Computed values

* L21 SnRh₂Cu: WC D(E) averaged from about 0.2 eV below to about 0.2 eV above E_F 0.404 states/eV per atom, average Fermi velocity 5.038 10⁵ m/s
* Ga₂NP [P3m1], under biaxial strain of -3% in the (0001) plane, other dimensions fixed: revPBE D(E) averaged from about 0.2 eV below to about 0.2 eV above E_F 0.088 states/eV per atom
* TiPdSi2 [P21/m], +0.8% biaxial strain in the (100) plane: revPBE D(E) averaged from about 0.2 eV below to about 0.2 eV above E_F 0.347 states/eV per atom
* cubic Laves phase Cu₂Mg: rVV10 min. optical phonon freq. at Γ (imag. as negative) 93.78 cm^-1
* Hf₃CN₂ [C2/m], C2/m configuration, 50% heteroatomic pairs: SevenNet-0 (machine-learned potential) V/N 12.0 Å³ per atom
* Cu₂Co₃ [P3̄m1], ε_[0001] = +3.6%, uniaxial: MEAM (force field) V/N 11.6 Å³ per atom
* MgCu2-type Al₂Ca: PET-OMAD-S (machine-learned potential) V/N 20.9 Å³ per atom [lab value: volume = 21.49 Å³/atom (diffraction)]
* InGaO₃ [R32]: HSE06@PBE calculated E_gap 3.22 eV [lab value: InGaO3 (β-Ga2O3 type, C2/m): band gap = 3.3 eV (approximate)]
* WC-type niobium nitride [P6̄m2], ε_[11̄00] = +2%, uniaxial: PET-MAD-S 1.6 (machine-learned potential) energy relative to the unstrained structure 5.755 meV atom⁻¹, axial stress under uniaxial loading (tensile positive) 8.413 GPa
* Zr₂SrBaO₆ [Pmm2]: rigid-ion Morse (force field) (remark: doubtful) incompressibility 181 GPa
* AsP₂ [Pa3̄]: PET-OMat-S (machine-learned potential) (remark: doubtful: it includes the strain energy of another functional's geometry) relative total energy (P21/m phase taken as zero) -15.46 meV atom⁻¹
* Ca₄CI₄ [I4/mmm]: PET-MAD-S 1.6+D3(BJ) (machine-learned potential) V/N 28.8 Å³ per atom
* HfTi3Si4 [Pm], -3% biaxial strain in the (001) plane: GGA-PBE distance from silicon to the furthest atom in its first coordination sphere 2.868 Å, lattice strain Δd/d_0 of the (001) planes 2.837 %
* titanium dioxide [P3₁21], ε_[0001] = -1%, uniaxial: rSCAN (remark: doubtful) direction-averaged hole mass m_h (harmonic mean) 1.696 mₑ [lab value: unstrained TiO2 (anatase, I41/amd): hole mass = 0.8 m_e (298 K)]
* Pb5STe4 [I4/mmm], -1.5% uniaxial strain along [100]: GGA-PBE cell length c 32.25 Å, theoretical density 7.803 g/cc, average nearest-neighbor distance 3.148 Å, minimum distance from S to its nearest neighbors 2.978 Å, distance from sulfur to the furthest atom in its first coordination sphere 3.228 Å, mean lateral strain ε_lat 0.461 %
* WSSe [P3m1], under biaxial strain of +2.4% in the (0001) plane: PBE+D3(BJ) electron band mass 0.42 mₑ